Task: estimate the GGA-PBEsol result for FeAl3La4C4N4 (I-42m, #121).
Answer: calculated energy gap 0.00 eV

Q: What does r2SCAN+rVV10 give for the (0001) surface of W2Ta5 (R-3m, #166) (19.5 Å film)?
A: The γ_surf is 3.77 J m-2.

Q: What does HSE give for Be substituting for O in MgO2 (Pa-3) (6.25% Be)?
A: The calculated widest DOS gap near the Fermi level EF is 3.682 eV and the calculated gap between the highest occupied and lowest unoccupied levels is 3.682 eV.
In experiments on MgO2 (Pa-3), the optical gap is 4.41 eV (nanostructure, UV-Vis absorption).

Task: estimate the HSE result for a (110) film of RhTa4 (about 10 Å thick ({310} on the underlying cubic axes), with V for the outermost Ta) (remark: doubtful).
Answer: work function 3.94 eV

Task: estimate the HSE result for the (1 1 0) surface of half-Heusler GaLiSi (22.6 Å film).
Answer: CBM depth below vacuum 4.12 eV

Q: What does HSE give for a (101) film of Pt4Ag (about 10 Å thick ({531} on the underlying cubic axes), with Ni for the outermost Pt)?
A: The total magnetic moment per atom is 0.34 μ_B/atom.

Task: estimate the r2SCAN+D3(BJ) result for a neutral Al vacancy (site 3 of 4) in Al6As5Sb (Pmm2) (72-atom cell, from the pure elements) (remark: doubtful).
Answer: E_f 4.45 eV

Q: What does LDA give for neutral N on the P site (site 1 of 2) in Al6N3P2As (Pm, #6) (24-atom cell, from the pure elements) (remark: doubtful: it includes the strain energy of another functional's geometry)?
A: The E_f is -0.97 eV.

Q: What does N12 give for a neutral In monovacancy (site 3 of 5) in ordered InP0.5As0.5 (Pmm2, #25) (32-atom cell) (remark: doubtful)?
A: The total magnetic moment per cell is 0.947 μ_B.

Task: estimate the MACE-MPA-0 (machine-learned potential) result for CsTlF2 (C2/m).
Answer: cell volume per atom 27.4 Å³/atom

Q: What does HSE give for the (1 0 1) surface of La4Ca3 (I4/mmm, #139) (11.1 Å film) (remark: doubtful: it includes the strain energy of another functional's geometry)?
A: The γ_surf is 0.67 J m-2.

Q: What does MACE-MPA-0 (machine-learned potential) give for La4N2O (R-3m, #166)?
A: The lowest optical phonon frequency at Γ (imaginary shown as negative) is 40.56 1/cm.